* Ga$_{3}$NPAs (space group No. 44): HSE06 cell volume per atom 17.7 Å³ per atom
* TiCo$_{2}$P$_{2}$ (space group No. 164): r2SCAN cell volume per atom 12.8 Å³ per atom
* ordered AgSnSi$_{1.5}$Ge$_{0.5}$Te$_{4}$ (space group No. 12): r2SCAN cell volume per atom 26.4 Å³ per atom
* TaNb3Ru4 (space group I4/mmm): PBEsol cell volume per atom 15.4 Å³ per atom
* ordered Cd$_{0.6}$Zn$_{0.4}$S$_{0.4}$Se$_{0.6}$ (space group No. 160): HSE06 cell volume per atom 25.2 Å³ per atom
* Sc2GeTe4 (space group P-1): PET-OMAD-S (machine-learned potential) cell volume per atom 28.6 Å³ per atom
* SrZnIn$_{3}$ (space group No. 42): PBEsol cell volume per atom 25.2 Å³ per atom
* CaMg$_{2}$Cu$_{4}$ (space group No. 139): r2SCAN cell volume per atom 16.8 Å³ per atom
* Au$_{2}$Sn$_{2}$Sb (space group No. 36): PET-OMAD-S (machine-learned potential) cell volume per atom 26.2 Å³ per atom
* Mg$_{2}$La$_{3}$In (space group No. 123): r2SCAN cell volume per atom 31.4 Å³ per atom
* TiPdGe (space group P63mc): r2SCAN cell volume per atom 16.0 Å³ per atom [experiment: TiPdGe (P-62m): volume = 15.52 Å³/atom (293 K, diffraction)]
* Ti$_{2}$Au$_{2}$C (space group No. 166): PET-MAD-S 1.6 (machine-learned potential) cell volume per atom 14.7 Å³ per atom
* CuGePS (space group No. 160): r2SCAN cell volume per atom 18.7 Å³ per atom
* PtTiAl3 (space group P3m1): EAM (force field) cell volume per atom 18.0 Å³ per atom
* Sc$_{6}$AlGaO (space group No. 216): r2SCAN cell volume per atom 18.8 Å³ per atom
* Ti$_{2}$PtS$_{4}$Se$_{2}$ (space group No. 8): PET-OMat-S+D3(BJ) (machine-learned potential) cell volume per atom 19.2 Å³ per atom